First-principles data

With GGA-PBE, we obtain for Ta (Im-3m) a mean atomic volume of 18.2 A^3/atom. Measurements on Ta (Im-3m) find a volume of 18.01 Å³/atom (diffraction).